First-principles data

When rhombohedral AlScO3 (R3c) is calculated with DFT (PBEsol), the bulk modulus is 191 GPa. Experiment gives AlScO3 (Pnma) a bulk modulus of 218 GPa (isothermal equation of state from diffraction to 5.2 GPa).
We ran DFT (PBEsol) on monoclinic Ga4InAlAs6 (Cm) and found that its bulk modulus is 67 GPa.
We ran SevenNet-0+D3(BJ) (machine-learned potential) on orthorhombic SiCO4 (C2221) and found that its bulk modulus is 53 GPa.
When Ag4Bi4Se7S (R3m) is calculated with PET-OMat-S (machine-learned potential), the bulk modulus is 55 GPa.
When rhombohedral Ca4Si6BC (R3) is calculated with PET-MAD-S 1.6 (machine-learned potential), the bulk modulus is 77 GPa.
We ran DFT (PBEsol) on trigonal ordered Ge0.5SiSn0.5C (P3m1) and found that its bulk modulus is 118 GPa.
We ran Stillinger-Weber (force field) on monoclinic ordered Cd0.5Hg0.5Te (Cm) and found that its bulk modulus is 42 GPa.
When rhombohedral Cd2AsCl (R3m) is calculated with PET-MAD-S 1.6 (machine-learned potential), the bulk modulus is 34 GPa.
We ran DFT (PBE) on MgZnGeO4 (Imma) and found that its bulk modulus is 163 GPa.
We ran EAM (force field) on orthorhombic NiCo5Pt2 (Immm) and found that its bulk modulus is 193 GPa.
We ran EAM (force field) on tetragonal ordered Zr0.5Ti0.5Cu (P4/mmm) and found that its bulk modulus is 119 GPa.
We ran PET-MAD-S 1.6 (machine-learned potential) on Ti2VC2N (I4mm) and found that its bulk modulus is 250 GPa.